NaCaBeSi2O6F (P212121): calculated and measured properties

Volume
- expt.: 11.42 Å³/atom (diffraction)
- calculated, r2SCAN: 11.31 Å³/atom

Density
- expt.: 2.948 g/cm³ (leucophanite)
- calculated, r2SCAN: 2.98 g/cm³